r2SCAN predicts that hexagonal NaScS2 (P6_3/mmc, no. 194) has a mean electron effective mass of 0.72 m_e.
TASK predicts that orthorhombic Pb2CdS2Se (Imm2, no. 44) ([001]–[100] shear strain: +1.5%) (remark: doubtful) has a mean electron effective mass of 0.26 m_e.
LDA predicts that alpha-PbO (P4/nmm, no. 129) (ε_[100] = -2%, uniaxial) has a mean electron effective mass of 0.30 m_e.
TASK predicts that ilmenite ZnSnO3 (ε_[0001] = -2%, uniaxial) has a mean electron effective mass of 0.26 m_e.
PBEsol predicts that LiSn2Cl5 (P1) (+2% biaxial strain in the (001) plane) has a mean electron effective mass of 0.78 m_e.
GLLB-SC gives monoclinic Zn4SeTe2S (Cm, no. 8) (ε_[001] = +0.8%, uniaxial) a mean electron effective mass of 0.13 m_e.
v2-sregTM predicts that K3AsS4 (I-43m) (on the lattice of Rb3AsS4) has a mean electron effective mass of 0.48 m_e.
r2SCAN predicts that TlNO2 (P3121) has a mean electron effective mass of 1.05 m_e.
r2SCAN-L gives Li2CaPbCl6 (R3) (-1.5% uniaxial strain along [0001]) a mean electron effective mass of 1.19 m_e.
GLLB-SC gives POF (P21) (+2.4% uniaxial strain along [001]) a mean electron effective mass of 1.61 m_e.
MS0 gives Cd2Mg4S5Se (P3m1) a mean electron effective mass of 0.29 m_e.
HSE06 predicts that monoclinic RbAlP (C2/m, no. 12) (ε_[010] = -1.6%, uniaxial) has a mean electron effective mass of 0.46 m_e.
PBEsol gives monoclinic CsKAu2Cl8 (C2, no. 5) ([010]–[001] shear strain: +1.5%) (remark: doubtful) a mean electron effective mass of 5.65 m_e.
HSE06 gives trigonal InAl3As2P2 (P3m1, no. 156) (ε_[11-20] = -0.5%, uniaxial) (remark: doubtful) a mean electron effective mass of 0.35 m_e.
HSE06+D3(BJ) gives triclinic C5H4P2O3Te2 (P-1, no. 2) (remark: doubtful) a mean electron effective mass of 4.17 m_e.
HLE17 predicts that monoclinic C5FeO5 (C2/c, no. 15) (P = 3 GPa) has a mean electron effective mass of 3.90 m_e.
r2SCAN predicts that Li2SnTe3 (Cc) has a mean electron effective mass of 0.59 m_e.
HSE06 predicts that rhombohedral AcCd2BiO6 (R3, no. 146) has a mean electron effective mass of 0.29 m_e.
LDA gives CsKCa2Sb2 (P4mm) a mean electron effective mass of 0.22 m_e.
r2SCAN gives monoclinic Ga3Al2N3P2 (Cm, no. 8) a mean electron effective mass of 0.21 m_e.
LDA predicts that rhombohedral ScHI2 (R3m, no. 160) has a mean electron effective mass of 0.84 m_e.
WC gives orthorhombic CaGe2Te3 (Immm, no. 71) (remark: doubtful) a mean electron effective mass of 0.11 m_e.
PBEsol predicts that rhombohedral CuInSi2O6 (R3, no. 146) (+1% (0001) biaxial strain) (remark: doubtful: the gap is so narrow that the bands may be inverted) has a mean electron effective mass of 0.36 m_e.
GLLB-SC gives rhombohedral Zn2SSe (R3m, no. 160) a mean electron effective mass of 0.16 m_e.
PBEsol predicts that ZnCd4Se5 (I-4) has a mean electron effective mass of 0.06 m_e.
PBEsol predicts that triclinic SrAu2GeS2Se2 (P1, no. 1) (remark: doubtful: it relaxed to a cell whose proportions differ from the given one's by over 8%) has a mean electron effective mass of 0.56 m_e.
rVV10 gives SnSe (P21/m) (-3% uniaxial strain along [100]) a mean electron effective mass of 0.21 m_e.
r2SCAN predicts that hexagonal RbYbSe2 (P6_3/mmc, no. 194) has a mean electron effective mass of 0.51 m_e.
SCAN gives tetragonal Sr2OTe (P4/nmm, no. 129) a mean electron effective mass of 0.36 m_e.
TASK predicts that trigonal Ga5Al3Se5S3 (P3m1, no. 156) (P = 3 GPa) has a mean electron effective mass of 0.74 m_e.
mBJ gives monoclinic CaSn2O5 (C2/c, no. 15) a mean electron effective mass of 0.41 m_e.
HSE12s gives rhombohedral ZnTe (R-3m, no. 166) (remark: doubtful) a mean electron effective mass of 0.20 m_e. Experiment gives ZnTe (F-43m) an electron mass of 0.13 m_e.